Computed values

At the r2SCAN level, Cd2Zr3O8 (space group C2/m, No. 12) (remark: without LO-TO splitting) shows a highest-frequency Γ mode without LO–TO splitting of 658 cm⁻¹.

According to r2SCAN, Ta3W6Ti2Nb (space group Immm, No. 71) (remark: without LO-TO splitting) has a highest-frequency Γ mode without LO–TO splitting of 282 cm⁻¹.

According to PBEsol, Ti2NSb (space group R3m, No. 160) has a calculated band gap E_g of 0.00 eV.

At the HSEsol level, Ca4Mn4Sn3Ge (space group I4mm, No. 107) (remark: not the ground state) shows a calculated band gap E_g of 0.00 eV.

At the r2SCAN level, MnRu2Sn (space group Fm-3m, No. 225) (remark: not the ground state; without LO-TO splitting) shows a highest-frequency Γ mode without LO–TO splitting of 229 cm⁻¹.

According to PET-OMat-S (machine-learned potential), HfPtNiZn (space group F-43m, No. 216) (biaxial ε_∥ = -1%, (111) plane) has an atomic volume of 15.3 Å³ per atom.

At the PBEsol level, BeZnTe2 (space group P-4m2, No. 115) (uniaxial [001] strain of -0.75%) (remark: without LO-TO splitting) shows a highest-frequency Γ mode without LO–TO splitting of 478 cm⁻¹.

In experiments on PtGe (Pnma), the formation enthalpy is -91 kJ/mol (by direct synthesis calorimetry). At the AM05 level, PtGe (space group R-3m) shows a formation energy from the elements of -0.40 eV per atom.

At the MGGAC level, MnAl12 (space group Im-3) shows a calculated band gap E_g of 0.00 eV.

According to PBEsol, Sn2Si3C4Ge (space group P3m1, No. 156) (uniaxial [11-20] strain of +1%) has a calculated band gap E_g of 0.00 eV.

At the PET-OMAD-S (machine-learned potential) level, TiZrTa2Si2 (space group I4mm, No. 107) shows a G_Hill of 47.80 GPa, a modulus of elasticity (Hill average) of 129.9 GPa, a C11 of 181.9 GPa, a C12 of 173.6 GPa, a C13 of 94.43 GPa and a C33 of 298.7 GPa.

According to LDA, ZrRh2 (space group P6_3/mmc, No. 194) has a density of states within about 0.2 eV of the Fermi energy of 0.521 states/eV per atom.

According to AM05, NaGeH (space group P2_1/m, No. 11) (remark: without LO-TO splitting) has a highest-frequency Γ mode without LO–TO splitting of 1618 cm⁻¹.

According to AM05, Ti4InAlC2 (space group P-6m2, No. 187) has a density of states within about 0.2 eV of the Fermi energy of 0.320 states/eV per atom.

Measurements on unstrained InGaO3 (P63/mmc) find a volume of 11.42 Å³/atom (diffraction). At the PBEsol level, hexagonal InGaO3 (space group P6_3/mmc, No. 194) (biaxial ε_∥ = -0.8%, (11-20) plane) shows an atomic volume of 11.5 Å³ per atom.

At the PBEsol level, B4P2AsSb (space group R3m, No. 160) shows a formation energy from the elements of -0.03 eV per atom.

According to HSEsol, SrSnSe2 (space group Cm, No. 8) has a calculated band gap E_g of 0.76 eV.

When GaAs (F-43m) is measured, the volume is 22.59 Å³/atom (diffraction). According to PBEsol, wurtzite gallium(III) arsenide has an atomic volume of 22.7 Å³ per atom.

According to PBEsol, Ta5W4 (space group P-3m1, No. 164) has a density of states within about 0.2 eV of the Fermi energy of 0.790 states/eV per atom, a G_Hill of 77.49 GPa, a modulus of elasticity (Hill average) of 210.9 GPa, a C11 of 354.4 GPa, a C12 of 205.5 GPa and a C13 of 194.4 GPa.

At the rVV10 level, Ba2Zn3Ag (space group R-3m, No. 166) (remark: doubtful: it includes the strain energy of another functional's geometry) shows a formation energy from the elements of -0.18 eV per atom.

At the MS-PBEl level, TiRu3 (space group Pm-3m, No. 221) shows a calculated band gap E_g of 0.00 eV.

According to mBEEF, KNaLi2Be4Sb2P2 (space group Cm, No. 8) (remark: doubtful: it includes the strain energy of another functional's geometry) has a ΔH_mix relative to KNaLi2Be4P4 (C2/m) and KNaLi2Be4Sb4 (C2/m) of 27.90 meV atom⁻¹.

According to PET-MAD-S 1.6 (machine-learned potential), Zr3NbPd8 (space group C2/m, No. 12) has a lowest zone-center optical phonon frequency (negative if imaginary) of -42.54 cm⁻¹.

At the HSE06 level, Ni (space group Pm-3n) (remark: doubtful: the result may have an error that comes from the set-up or the analysis; without LO-TO splitting) shows a highest-frequency Γ mode without LO–TO splitting of 422 cm⁻¹.